α-Sr2CrO4 (I4/mmm) by PBEsol → net magnetic moment 0.28 μB per atom
Co2PtNi2 (11-20) (R3m), 7.7 Å thin film by PBEsol → net magnetic moment 1.06 μB per atom
karelianite (V2O3), (0001)-oriented surface, 9.5 Å thin film by PBEsol → net magnetic moment 0.52 μB per atom
NaCrSSe (R3m) by PBE → net magnetic moment 0.75 μB per atom
CoAg (11-20) (P-6m2), 5.3 Å thin film by PBEsol → net magnetic moment 0.90 μB per atom
MnFePtGa (110) (F-43m), 8.5 Å thin film by PBEsol → net magnetic moment 1.51 μB per atom
tetrataenite (NiFe) by PBE → net magnetic moment 1.59 μB per atom [experimental value: NiFe (alloy, Fm-3m): saturation moment per atom = 1.64 μB (magnetic induction)]
calcite-type TiBO3 by PBEsol → net magnetic moment 0.20 μB per atom
L11 NiCu (10-10), 5.0 Å thin film by PBEsol (remark: doubtful) → net magnetic moment 0.18 μB per atom
BaCo2As2 (101) (I4/mmm), 7.4 Å thin film by PBEsol → net magnetic moment 0.00 μB per atom
MnFe3Co4P4 (Pm) by PBE → net magnetic moment 0.74 μB per atom
hexagonal FeTe (11-20) (P63/mmc), 6.0 Å thin film by LDA → net magnetic moment 0.80 μB per atom
Co, (0001) film, about 8 Å thick by PBE → net magnetic moment 1.66 μB per atom
FeCoNi2 (Cm) by AM05 → net magnetic moment 1.31 μB per atom
VNiP (F-43m) by PBEsol → net magnetic moment 0.58 μB per atom
1T-VTe2 (P-3m1), nanosheet, layer count 4 by r2SCAN+rVV10 → net magnetic moment 0.44 μB per atom
TiS, (10-10) thin film, ≈8 Å thick, S → Te substitution at the outermost S sites by revPBE → net magnetic moment 0.26 μB per atom
Fe2RuCo3Ni6 (Cm) by AM05 → net magnetic moment 0.97 μB per atom
Hf2VS4Se2 (Cm), nanosheet, layer count 2 by PBE+D3(BJ) → net magnetic moment 0.12 μB per atom
Heusler VMn2Al (Fm-3m), (110) surface, 8.2 Å film by PBE (remark: doubtful) → net magnetic moment 0.76 μB per atom
Heusler TiFe2Sn (110) (Fm-3m), 6.3 Å thin film by PBEsol → net magnetic moment 0.50 μB per atom
Ag2CoSn (F-43m) by PBEsol → net magnetic moment 0.22 μB per atom
Y3TiO6 (R3) by PBE → net magnetic moment 0.10 μB per atom
TiGaCl6 (R3) by r²SCAN → net magnetic moment 0.12 μB per atom
CoRh3Ag2Cu2 (P1) by LDA → net magnetic moment 0.31 μB per atom
NiPSe2S, nanosheet by r²SCAN (remark: not the ground state) → net magnetic moment 0.40 μB per atom
Sr2ZrRuO6 (I4/m) by LAK → net magnetic moment 0.20 μB per atom
D019 WCo3 (0001), 4.1 Å thin film by PBE → net magnetic moment 0.48 μB per atom
HfNi4As2, (001) thin film, roughly 8 angstroms thick, using the ordered phase's crystallographic axes, outermost nickel atoms replaced by iron by PBE → net magnetic moment 0.81 μB per atom
MgFeF4 (Cmmm) by PBE → net magnetic moment 0.67 μB per atom
SbTiO3 (11-20) (R3m), 8.5 Å thin film by PBEsol → net magnetic moment 0.17 μB per atom
MnTe2, (001) thin film, thickness t ≈ 8 Å by r²SCAN → net magnetic moment 1.02 μB per atom